Calculated properties

CdZnSr4Ge4O2S12 (space group P-4)
functional: HSE12s
calculated direct gap E_g,dir: 3.832 eV

pyrochlore Sc2Si2O7 (space group Fd-3m), strained +2.25% in shear between [001] and [110]
functional: HSE03
calculated direct gap E_g,dir: 5.419 eV

In2B3N5 (space group I-4m2), at 2 gigapascals
functional: TASK
calculated energy band gap: 1.20 eV

SnNiAu2 (space group P4/mmm)
functional: DFT (PBEsol)
C13: 131.2 GPa
C33: 176.4 GPa
C44: 22.26 GPa
ν_H: 0.423
longitudinal sound speed in the polycrystalline material: 3.541 km/s
polycrystalline transverse sound velocity: 1.294 km/s

Ga4CoMn3 (space group P4/mmm)
functional: rev-vdW-DF2+SOC
near-Fermi-level density of states (DOS, window half-width ≈ 0.2 eV): 0.471 states/eV per atom
largest on-site spin moment: 2.398 μ_B
magnitude of the largest atomic orbital magnetic moment: 0.025 μ_B

CsClF2 (space group R-3m)
functional: r2SCAN meta-GGA
cell length a: 5.016 Å
c lattice constant: 16.15 Å
density: 2.922 g/cm^3
average nearest-neighbor distance: 2.152 Å

Ti2TaSe4Te2 (space group P3m1), under biaxial strain of +2% in the (0001) plane, other dimensions fixed
functional: rev-vdW-DF2
ΔE vs. the undeformed cell: 7.943 meV atom⁻¹
average in-plane stress (σ_xx + σ_yy)/2 (tensile > 0): 2.692 GPa

C5H4N2O3S2 (space group P-1), under biaxial strain of -3.6% in the (001) plane
functional: DFT-LDA
calculated energy band gap: 2.02 eV

W2NbS5Te (space group Cm), under biaxial strain of -1% in the (010) plane
functional: rev-vdW-DF2
near-Fermi-level density of states (DOS, window half-width ≈ 0.2 eV): 0.396 states/eV per atom
ΔE vs. the undeformed cell: 1.762 meV atom⁻¹
average in-plane stress (σ_xx + σ_yy)/2 (tensile > 0): -1.287 GPa

MnLa2BaS5 (space group I4/mcm), AFM stacking of FM (101) layers
functional: SOGGA
largest on-site spin moment: 3.950 μ_B
experiment: MnLa2BaS5 (I4/mcm): ordered moment = 4.21 μB (for Mn, at 7 K, by neutron diffraction, on a powder)

PbGe3C2 (space group P3m1)
functional: r2SCAN+D3(BJ)
remark: doubtful
near-Fermi-level density of states (DOS, window half-width ≈ 0.2 eV): 0.104 states/eV per atom

FeRh4La2As3 (space group P-4m2)
functional: AM05
remark: doubtful: it includes the strain energy of another functional's geometry
E_f: -0.84 eV per atom

MnMgTeO6 (space group P312), at 8 gigapascals
functional: HSE06 hybrid DFT
remark: not the ground state
calculated energy band gap: 3.74 eV

InN, under biaxial strain of +2.25% in the (0001) plane
functional: r2SCAN meta-GGA
lowest q = 0 optical phonon frequency ν_opt (minus sign if imaginary): 91.32 1/cm

AlGaInSb3 (space group P1), Cm-ordered
functional: DFT (PBEsol)
average volume per atom: 26.6 Å³ per atom

Ni5Ti (space group Cmmm), under biaxial strain of +1.5% in the (001) plane
functional: r2SCAN+rVV10
near-Fermi-level density of states (DOS, window half-width ≈ 0.2 eV): 1.042 states/eV per atom
ΔE vs. the undeformed cell: 3.705 meV atom⁻¹
average in-plane stress (σ_xx + σ_yy)/2 (tensile > 0): 3.534 GPa

TiS3 (space group P2_1/m), strained +3% in shear between [010] and [001]
functional: SCAN+rVV10
remark: doubtful
direction-averaged hole mass m_h (harmonic mean): 0.672 m₀
experiment: unstrained TiS3 (P21/m): hole mass = 0.95 m_e (along b, nano-ARPES)

Cr4Mo2V3 (space group P-3m1), at 20 gigapascals
functional: r2SCAN meta-GGA
(V − V_0)/V_0: -6.647 %

Sn2Ge2SeSTe2 (space group Pm)
functional: DFT (PBEsol)
average volume per atom: 25.6 Å³ per atom

CoIr2W (space group I4/mmm), +−+− spin arrangement
functional: WC
near-Fermi-level density of states (DOS, window half-width ≈ 0.4 eV): 1.045 states/eV per atom
largest on-site spin moment: 0.000 μ_B
energy relative to the state initialized with parallel spins: 42.64 meV per Co atom

Ti3Pt2NiSi3 (space group P3m1), +1% uniaxial strain along [11-20]
functional: LAK
remark: doubtful
electron band mass: 2.24 m₀

Cu2Sb-type AlMnGe (space group P4/nmm), under biaxial strain of -0.75% in the (001) plane
functional: DFT (PBEsol)
cell length a: 3.819 Å
c lattice constant: 5.853 Å
density: 6.012 g/cm^3
average nearest-neighbor distance: 2.504 Å
shortest Al–neighbor distance in the first coordination shell: 2.519 Å
largest Al–ligand distance in the first coordination shell: 2.703 Å
experiment: unstrained AlMnGe (P4/nmm): a = 3.914, c = 5.933 Å (diffraction); unstrained AlMnGe (tetragonal, P4/nmm): density = 5.65 g/cm³

C34H24O2 (space group C2/c)
functional: RS-DDH+SOC
calculated energy band gap: 2.22 eV

LuLaO3 (space group P3m1), +1.5% axial strain in the [11-20] direction
functional: DFT (PBEsol)
remark: doubtful
direction-averaged hole mass m_h (harmonic mean): 1.151 m₀